First-principles data

crystal  symmetry  system  method  remark  result  experiment
NaCl-type RbBr  -  -  revPBE+D3  -  P-wave velocity 2.48 km s⁻¹; shear sound velocity 1.36 km s⁻¹; Debye temperature 122 K  longitudinal speed of sound 2.59 km/s (at 298 K), transverse speed of sound 1.403 km/s (isotropic speed), Debye temperature 135 K (calorimetric)
corundum-type V2O3  -  -  optB88-vdW  -  site-resolved spin magnetic moment of V 1.14 Bohr magnetons  ordered moment 1.2 μB (for V)
CdCl2-type NiI2  R-3m  -  BEEF-vdW  -  lattice parameter along the a axis 4.012 angstrom; c lattice constant 20.959 angstrom  a = 3.895, c = 19.63 Å (CdCl2 type, X-ray diffraction)
TiBr2  No. 164  -  optB88-vdW  -  formation energy -1.15 eV atom⁻¹  formation enthalpy -402 kJ/mol (298.15 K)
Li2PbGeS4  I-42m  -  PBE0  -  calculated smallest direct gap 3.76 eV  -
RbBiGeS4  P21/c  on the r2SCAN+rVV10 structure  G0W0 from HSE06  -  calculated electronic band gap 3.13 eV  RbBiGeS4 (monoclinic): band gap 2.23 eV
defect chalcopyrite ZnGa2S4  No. 82  -  PBE+D3  -  atomic volume 20.5 Å^3/atom  -
wurtzite AlN  P63mc  on the r2SCAN structure  HSE06  on the structure from r²SCAN, of the electrons alone, at long wavelengths  real part of the refractive index 2.04; refractive index anisotropy (Δn) 0.0436  refractive index 2.154 (at 589 nm)
C15 Laves phase TaV2  -  -  r2SCAN+D4  -  modulus of elasticity in shear (isotropic) 32.7 GPa; isotropic Young's modulus 93.3 GPa; effective isotropic Poisson ratio 0.426; C11 271 GPa; C12 181 GPa; C13 181 GPa  shear modulus 47.8 GPa (10 K, resonant ultrasound spectroscopy), Poisson's ratio 0.375 (300 K, resonant ultrasound spectroscopy); TaV2 (alloy, Im-3m): Young's modulus 143.8 GPa (295 K, resonant ultrasound spectroscopy)
orthorhombic perovskite SrHfO3  No. 62  -  HSEsol  -  atomic volume 13.3 Å^3/atom  -
rock salt RbCl  -  -  HSEsol  -  K0 17 GPa  bulk modulus 15.58 GPa (NaCl structure, ultrasonic)
spinel ZnCr2O4  -  -  vdW-DF3-opt2  -  modulus of elasticity in shear (isotropic) 62.6 GPa; isotropic Young's modulus 169 GPa; effective isotropic Poisson ratio 0.350; C11 258 GPa; C12 154 GPa; C13 154 GPa  -
Lu5Ge3  No. 193  -  PET-MAD (a learned potential that was trained on r2SCAN), at its own relaxed structure and not DFT's  -  atomic volume 22.7 Å^3/atom  -
CaTi2O4-type MgCr2O4  -  -  HSEsol  -  modulus of elasticity in shear (isotropic) 113 GPa; isotropic Young's modulus 290 GPa; effective isotropic Poisson ratio 0.279; C11 430 GPa; C12 129 GPa; C13 81.7 GPa  -
Tl2CeP2S7  No. 14  -  PBEsol  -  net magnetic moment μ 0.08 μ_B/atom  -
rutile FeF2  P42/mnm  -  r2SCAN+D3  D3 may have made this false  atomic volume 11.9 Å^3/atom  volume 12.16 Å³/atom (diffraction)
zircon-type TmPO4  -  -  r2SCAN+D3  -  lattice parameter along the a axis 6.780 angstrom; c lattice constant 5.938 angstrom  a = 6.848, c = 5.994 Å (zircon)
sphalerite ZnTe  -  -  PBEsol  -  atomic volume 27.9 Å^3/atom  volume 28.22 Å³/atom (diffraction)
InAlP2  I-42d  -  PBEsol  -  formation energy -0.39 eV atom⁻¹  -
B20 MnSi  P213  -  PBEsol  -  lattice parameter along the a axis 4.470 angstrom  a = 4.557 Å (cubic)
Tl4Nb2S11  No. 2  -  r2SCAN0  -  calculated smallest direct gap 2.92 eV  -
GdFe3(BO3)4  No. 155  -  LDA  -  C33 209 GPa; C44 42.1 GPa; C66 57.8 GPa  -
L12 ZrRh3  -  -  HSE06  -  formation energy -0.89 eV atom⁻¹  -
B2 LuIr  Pm-3m  -  B3LYP  -  formation energy -1.19 eV atom⁻¹  formation enthalpy -171 kJ/mol (298 K, high temperature calorimetry)